First-principles data

compound & space group & case & experimental value & theory & remark & result \\
\hline
hexagonal LaYRu6B4 (lanthanum yttrium ruthenium boride) & P6/mmm, no. 191 & - & - & r²SCAN & - & volume 13.4 Å³/atom \\
tetragonal BaSnF4 (barium tin fluoride) & P4/nmm, no. 129 & two-dimensional crystal, 1-layer-thick film & - & r²SCAN+D3(BJ) & - & formation energy -3.36 eV/atom \\
ZnAl & R-3m & (11-20) surface, 4.3 Å film & - & WC & - & work function 4.23 eV \\
MoSeTe & R3m & sheet, 3 layers & - & PBE+D3(BJ) & doubtful & ionization potential 3.52 eV \\
NiCu & C2/m & (100) surface, 4.0 Å film & - & GGA-PBEsol & - & surface energy 1.96 J/m2 \\
tetragonal WSi2 & - & - & volume 13.48 Å³/atom (diffraction) & DFT-LDA & - & volume 13.2 Å³/atom \\
rhombohedral ordered Mg0.5Zn0.5O (10-10) & R-3m, no. 166 & 4.3 Å thick & - & GGA-PBEsol & - & ionization potential 4.11 eV \\
tetragonal Fe2CoNi intermetallic & P4/mmm, no. 123 & (110) facet, 6.1 Å thick & - & r²SCAN & - & work function 4.84 eV \\
orthorhombic TiO2 (titanium oxide) & Pnma, no. 62 & (001) facet, 18.1 Å thick & TiO2 (phase not stated): electron affinity 4.1 eV (from conduction band minimum versus vacuum) & WC & - & electron affinity 3.87 eV \\
trigonal TiPtS4 (titanium platinum sulfide) & P-3m1, no. 164 & neutral platinum vacancy defect, relative to the pure elements, supercell of 24 atoms & - & PBE+D3(BJ) & - & formation energy 3.90 eV \\
PdNi3Si4 & P21/m & (010) surface, 3.4 Å film & - & r²SCAN & - & work function 4.58 eV \\
arsenopyrite FeAsS (010) & - & 14.0 Å thick & - & DFT-LDA & doubtful: it includes the strain energy of another functional's geometry & surface energy 1.72 J/m2 \\
Pb3SSeTe & P3m1 & (11-20) surface, 8.6 Å film & - & DFT-LDA & - & ionization potential 4.89 eV \\
monoclinic Si3GeSn2 (010) & Cm, no. 8 & 4.1 Å slab, dangling bonds saturated with H & - & GGA-PBE & - & distance between the film's outermost nuclei other than H 2.161 Å; shortest distance between two atoms other than H 2.354 Å \\
orthorhombic CaFCl & Pmmn, no. 59 & biaxially strained by +1.2% in the (100) plane & - & HSE06@PBE & - & calculated widest gap near the Fermi level 7.398 eV; calculated gap between filled and empty levels 7.398 eV \\
IrCo3 & P-6m2 & - & - & revPBE & - & magnetic moment 1.35 μB/atom \\